[r²SCAN] Ni4Mn3Al (#229), neutral Mn_Ni center, 32-atom supercell: density of states N(E) averaged over approximately E_F ± 0.4 eV = 0.574 states/eV per atom, DOS spin polarization near E_F = -37.59 %, net spin magnetic moment per cell = 58.56 μB, maximum atom-resolved spin moment = 3.668 μB
[r²SCAN] HgPb2Sn (#8): density of states N(E) averaged over approximately E_F ± 0.4 eV = 0.467 states/eV per atom
[GGA-PBE] ordered Ga0.5Al0.5N (#156): lattice parameter a = 3.172 angstrom, lattice parameter c = 20.56 angstrom
[r²SCAN] Pb3SSe2 (#71), (010) slab, 9.1 Å slab: surface energy γ = 0.28 J/m^2
[GGA-PBEsol] tetragonal BaNi2As2: lattice parameter a = 4.077 angstrom, lattice parameter c = 11.71 angstrom, density ρ = 6.901 g/cm³, mean nearest-neighbor separation = 2.545 angstrom, minimum atomic pair distance r_min = 2.333 angstrom; vs experiment: a = 4.142 Å
[HSE06@PBE] Ge2N2O (Cc), (010) surface, 5.4 Å film: theoretical bandgap energy = 3.91 eV
[GGA-PBE] Mg2CdPr (#225): density ρ = 5.089 g/cm³, mean nearest-neighbor separation = 3.175 angstrom, lattice parameter a = 7.332 angstrom, average distance from Mg to its 8 nearest neighbors = 3.175 angstrom, average distance from Cd to its 8 nearest neighbors = 3.175 angstrom
[LAK] Cd6SeSTe4 (#8) (remark: doubtful: it includes the strain energy of another functional's geometry): E_f = -0.67 eV per atom
[LDA] YPb3 (Pm-3m) (remark: doubtful: it includes the strain energy of another functional's geometry): E_f = -0.33 eV per atom; vs experiment: formation enthalpy -112.1 kJ/mol, or -0.2905 eV/atom (direct isoperibol calorimetry)
[GGA-PBE] Sc2CN (#123): density of states N(E) averaged over approximately E_F ± 0.2 eV = 0.444 states/eV per atom, mean Fermi velocity ⟨v_F⟩ = 5.201 10⁵ m/s
[GGA-PBE] epsilon-Ti2N (#136), (001) slab, 6.0 Å slab (remark: doubtful: it includes the strain energy of another functional's geometry): surface energy γ = 2.72 J/m^2
[GGA-PBE] Cs2LiInBr6 (#225), neutral In_i center, 30-atom supercell (remark: doubtful: the moment doesn't fit the electron count, so bands are partly filled on this k-mesh): net spin magnetic moment per cell = 0.852 μB, maximum atom-resolved spin moment = 0.196 μB